Calculated properties

rev-vdW-DF2 gives VWS2Se2 [P3m1, trigonal] a density ρ of 6.683 g/cc, a nearest-neighbor distance averaged over all atoms of 2.428 Å, a lattice parameter along the a axis of 3.236 Å, a unit cell dimension c of 12.51 Å and a mean V-site bond distance (CN = 6) of 2.421 Å.
PBE gives AuSbSe2 [P3m1] a lattice parameter along the a axis of 4.713 Å, a unit cell dimension c of 6.313 Å, a density ρ of 6.519 g/cc and a nearest-neighbor distance averaged over all atoms of 2.600 Å.
MACE-MPA-0 (machine-learned potential) gives Si3C2Ge [P63mc] (remark: doubtful: it includes the strain energy of another functional's geometry) an E_f of 0.11 eV/atom.
PBEsol predicts that ordered Cd0.5Zn0.5S0.5Se0.5 [Pmm2, orthorhombic] (+2.25% biaxial strain in the (100) plane, other dimensions held) has a minimum optical phonon frequency ω_min at the Γ point (imaginary modes negative) of 62.25 cm⁻¹.
PET-OMAD-S (machine-learned potential) gives rutile NbO2 [P42/mnm] (at 4 GPa) a volume per atom of 11.5 Å3/atom. In the lab, NbO2 (I41/a) at ambient pressure shows a volume of 11.72 Å³/atom (diffraction).
HSE06@PBE gives GaInO3 [Cm, monoclinic] a calculated energy band gap of 2.72 eV. In experiments on GaInO3 (β-Ga2O3 type, C2/m), the band gap is 3.3 eV (approximate).
PBE gives SnHfSr2O6 [P4/mmm, tetragonal] (at 1.5 GPa) a ΔV/V of -0.954 %.
SCAN predicts that cubic PbKCl3 has a volume per atom of 35.4 Å3/atom.
WC predicts that EuGe2-type calcium disilicide (-0.75% biaxial strain in the (11-20) plane) has a density of states N(E) averaged over approximately EF ± 0.2 eV of 0.200 states/eV per atom and a mean carrier speed at the Fermi energy of 6.458 10⁵ m/s.
HSE03 predicts that marcasite-type OsP2 [Pnnm] (+1.6% uniaxial strain along [010], other dimensions held) has a calculated energy band gap of 1.28 eV. As measured, unstrained OsP2 (Pnnm) has an optical gap of 1.2 eV (ceramic, 298 K, diffuse reflectance).
SevenNet-0 (machine-learned potential) gives ordered AlP0.25As0.75 [Amm2, orthorhombic] a θD from the mean sound velocity of 390.3 K.
rVV10 predicts that rock salt lead telluride [Fm-3m, cubic] has a Hill shear modulus of 24.10 GPa, a Young's modulus E in the Hill approximation of 60.32 GPa and an isotropic Poisson ratio (VRH) of 0.251. Experiment gives it a shear modulus of 21.1 GPa (300 K, ultrasonic pulse-echo), a Young's modulus of 58 GPa and a Poisson's ratio of 0.28 (rock salt, ultrasonic sound velocity).
r2SCAN+D4 predicts that ZnCd2S3 [Imm2, orthorhombic] (at 1.5 GPa) (remark: without LO-TO splitting) has a highest optical phonon frequency at Γ of 330 cm⁻¹.
HSE03 predicts that ordered Ge0.5Si0.5C [P63mc, hexagonal] (on the lattice of TiSiC2) has a calculated minimum vertical band gap of 3.898 eV.
PET-OMat-S (machine-learned potential) gives rock salt lead selenide [Fm-3m, cubic] (remark: without LO-TO splitting) a highest optical phonon frequency at Γ of 25 cm⁻¹. Experimentally, it has a zone-centre TO phonon of 44 cm⁻¹ (NaCl type, 77 K).
HSE06 gives an atomically thin sheet of zinc iodide a valence band maximum below the vacuum level of 6.79 eV.
rVV10 predicts that GeBi2Te4 [R-3m, rhombohedral] (-1% biaxial strain in the (0001) plane) has a lattice parameter along the a axis of 4.391 Å, a unit cell dimension c of 42.31 Å, a density ρ of 7.060 g/cc, a nearest-neighbor distance averaged over all atoms of 3.081 Å, a shortest Te–X distance (X in the first shell) of 3.056 Å and a maximum distance from Te to its first-shell neighbors of 3.314 Å. In the lab, unstrained GeBi2Te4 (trigonal, R-3m) shows a = 4.322 Å and a density of 7.512 g/cm³ (X-ray density).
LDA+U predicts that an atomically thin sheet of yttrium chloride has a calculated energy band gap of 4.88 eV.
mBJ gives m-lithium zirconate (remark: doubtful) a hole effective mass (harmonic mean over directions) of 1.820 m₀.
PBE gives Au2SiS3 [Cc] an E_f of -0.33 eV/atom.
revPBE predicts that molybdenum diboride [P63/mmc, hexagonal] has a density of states N(E) averaged over approximately EF ± 0.2 eV of 0.207 states/eV per atom.
PBE+D3(BJ) predicts that ordered PtS0.5Se1.5 [P2/m, monoclinic] (-4.5% uniaxial strain along [010]) has a lattice parameter along the a axis of 6.541 Å, a unit-cell parameter b of 3.553 Å, a unit cell dimension c of 9.854 Å, a density ρ of 9.566 g/cc, a nearest-neighbor distance averaged over all atoms of 2.452 Å and a shortest S–X distance (X in the first shell) of 2.400 Å.
PBE0@PBE gives CsSrCl3 [P1] a calculated minimum vertical band gap of 7.199 eV.
PBEsol+D3(BJ) predicts that CaBaAsI [Pmm2, orthorhombic] (remark: doubtful) has a hole effective mass (harmonic mean over directions) of 1.160 m₀.